DFT results

HISS gives a (100)-oriented surface of RbAgO₂ in Cmcm, no. 63 (7.0 Å film) an ionization potential of 5.62 eV.
MS-PBEl gives a (11-20) thin film of Mg₂PbS₃ (about 8 Å thick (on the ordered crystal's own axes)) an ionization potential of 4.76 eV.
rVV10 gives a two-dimensional (2D) nanosheet of Sb₂SSe₂ in R3m, no. 160 (3 layers) (remark: doubtful) an ionization potential of 6.02 eV.
r²SCAN gives a (001)-oriented surface of BaCu₂Se₂ in Pnma, no. 62 (10.6 Å film) an ionization potential of 2.90 eV.
HSE06 gives a (100)-oriented surface of Ag₂AuVS₄ in I-42m, no. 121 (13.8 Å film) an ionization potential of 6.25 eV.
PBEsol gives a (010) film of BeZnS2 (about 12 Å thick ({10-10} on the underlying hexagonal axes), with Se for the outermost S) an ionization potential of 5.63 eV.
r²SCAN predicts that a neutral v_Mo center in a sheet of CoTeMoO₆ (36-atom cell) (remark: not the ground state; doubtful) has an ionization potential of 6.10 eV.
HSE06 gives a (001) film of CdHgTe2 (about 12 Å thick (on the ordered crystal's own axes), with S for the outermost Te) an ionization potential of 5.28 eV.
HSE06 predicts that the (110) surface of Pb3Sn2SeTe4 in I4/mmm (12.6 Å film) has an ionization potential of 4.38 eV.
TASK predicts that a (010)-oriented surface of FeSeS in P2₁/c, no. 14 (5.5 Å film) has an ionization potential of 4.68 eV.
LDA gives a sheet of stibnite Sb2S3 in Pnma (2 layers) an ionization potential of 5.40 eV.
vdW-DF3-opt2 gives the (10-10) surface of CdZn2S2Se in P63mc (3.4 Å film) an ionization potential of 5.90 eV.
HSEsol predicts that a (111)-oriented surface of ceria (CeO₂) (15.6 Å film) has an ionization potential of 7.31 eV. In experiments on CeO2 (Fm-3m), the ionisation energy is 7.7 eV (film, (111) face, photoelectron spectroscopy).
r²SCAN predicts that a (11-20)-oriented surface of Rb₂MgFeH₆ in P-3m1, no. 164 (9.0 Å film) has an ionization potential of 2.60 eV.
HSE06 predicts that a (11-20)-oriented surface of Li₂Ba₂PSb in P-6m2, no. 187 (4.7 Å film) has an ionization potential of 2.92 eV.
HISS gives a (010)-oriented surface of RbCaBrI₂ in P2₁/m, no. 11 (6.9 Å film) an ionization potential of 6.92 eV.